Pb₂HfTiO₆ in P4/mmm, no. 123 by HSE06 hybrid DFT (remark: doubtful: it includes the strain energy of another functional's geometry) → formation energy per atom -2.50 eV per atom
Hf4CN3 in C2/c, +3% shear strain between [010] and [100] by r2SCAN meta-GGA → avg. NN distance r_NN 2.244 angstrom, shortest N–X distance (X in the first shell) 2.246 angstrom, d_max from N to its first coordination shell 2.323 angstrom
CrPt₇ in I4/mmm, no. 139, uniaxial strain ∥ [001]: -1.5% by N12 (remark: doubtful) → net spin moment 0.31 Bohr magnetons per atom
SrLa₂SnO₆ in R3, no. 146, R3 configuration, 62% heteroatomic pairs by HSE06 hybrid DFT (remark: doubtful: a label or description may not fit the structure that was computed) → lattice constant a 5.959 angstrom, lattice parameter c 15.38 angstrom, volumetric mass density 6.111 g cm⁻³, avg. NN distance r_NN 2.188 angstrom
Hg₃Zn₃Se₄Te₂ in Cm, no. 8 by DFT (PBEsol) → formation energy per atom -0.34 eV per atom
BaGe₇P₁₂ in R3̄, no. 148, (0001) biaxial strain, ε = +2% by DFT (PBEsol) → calculated E_gap 0.96 eV [observed: unstrained BaGe7P12 (R-3): band gap = 1.6 eV (powder, diffuse reflectance)]
Rh₄Co₂In₂BC in I4/mmm, no. 139 by DFT (PBEsol) → softest optical mode frequency at q = 0 (negative if unstable) 43.39 1/cm
C₅H₅ClIN in P2₁/m, no. 11, uniaxial strain ∥ [001]: -0.75% by r²SCAN+D4 → hole eff. mass (directional harmonic avg.) 3.423 m₀